[PBE+D3(BJ)] ordered SnS0.25Se1.75 (space group #6): volume per atom = 26.5 Å³/atom
[MACE-MPA-0 (machine-learned potential)] KBiHf2O6 (potassium bismuth hafnium oxide) (space group #121): volume per atom = 13.8 Å³/atom
[PBE] cubic CsPbBr3 (space group Pm-3m), at 0.5 GPa: volume per atom = 42.3 Å³/atom [observed: CsPbBr3 (Pm-3m) at ambient pressure: volume 40.45 Å³/atom (diffraction)]
[PBEsol] bcc Fe (space group #229), Fmmm input geometry: volume per atom = 10.8 Å³/atom [observed: volume 11.84 Å³/atom (diffraction)]
[PBE] ScGe2TaO8 (space group #82): volume per atom = 10.3 Å³/atom
[SevenNet-0 (machine-learned potential)] TiHfMgSrO6 (space group #216), under an applied pressure of 2 GPa: volume per atom = 12.7 Å³/atom
[LDA] ZrOS (space group #156): volume per atom = 16.0 Å³/atom [observed: ZrOS (P213): volume 15.40 Å³/atom (diffraction)]
[PET-OMAD-S (machine-learned potential)] Si5C3Ge2 (space group R3m): volume per atom = 13.5 Å³/atom
[PBEsol] Hf5TiN6 (space group C2/m): volume per atom = 11.0 Å³/atom
[GFN1-xTB (tight binding)] In3Ga3Al2N8 (space group Cm), -3% biaxial strain in the (100) plane: volume per atom = 13.8 Å³/atom
[PBE] Rb3AuO2 (rubidium gold oxide) (space group #167): volume per atom = 26.3 Å³/atom
[GFN1-xTB (tight binding)] ordered GaP0.6As0.4 (space group #160), uniaxial strain ε = -3% along [1-100]: volume per atom = 22.7 Å³/atom
[PET-OMAD-S (machine-learned potential)] Nb2Ti2CN3 (space group #47), biaxially strained by +2% in the (100) plane: volume per atom = 10.4 Å³/atom
[LDA] Ga5P2As2Sb (space group #44): volume per atom = 22.2 Å³/atom
[GFN1-xTB (tight binding)] CuPt-ordered Ga0.5Al0.5As, uniaxial strain ε = -2.25% along [0001]: volume per atom = 22.6 Å³/atom
[MACE-MPA-0 (machine-learned potential)] intermetallic Li2Ag3 (space group #139): volume per atom = 16.6 Å³/atom
[AM05] intermetallic TiWCu6 (space group #25): volume per atom = 12.3 Å³/atom
[WC] Lu2In3Sn3 (space group Pmm2): volume per atom = 24.1 Å³/atom
[LDA] Ag (space group #166), uniaxial strain ε = -3% along [1-100]: volume per atom = 16.2 Å³/atom [observed: unstrained Ag (Fm-3m): volume 16.87 Å³/atom (diffraction)]
[PET-OMat-S (machine-learned potential)] In5N2P3 (space group #8), biaxially strained by -3% in the (11-20) plane: volume per atom = 21.3 Å³/atom
[PBE] Hg2Ca2CTe (space group #174): volume per atom = 24.6 Å³/atom
[PBE] intermetallic MgLaHg2 (space group #225), uniaxial strain ε = +2% along [110]: volume per atom = 26.0 Å³/atom
[PET-OMat-S (machine-learned potential)] Fe3Ge (space group Fm-3m): volume per atom = 11.6 Å³/atom [observed: Fe3Ge (P63/mmc): volume 12.21 Å³/atom (diffraction)]
[PBEsol] cubic SnMg2, under an applied pressure of 4 GPa: volume per atom = 23.7 Å³/atom [observed: SnMg2 (Fm-3m) at ambient pressure: volume 25.73 Å³/atom (diffraction)]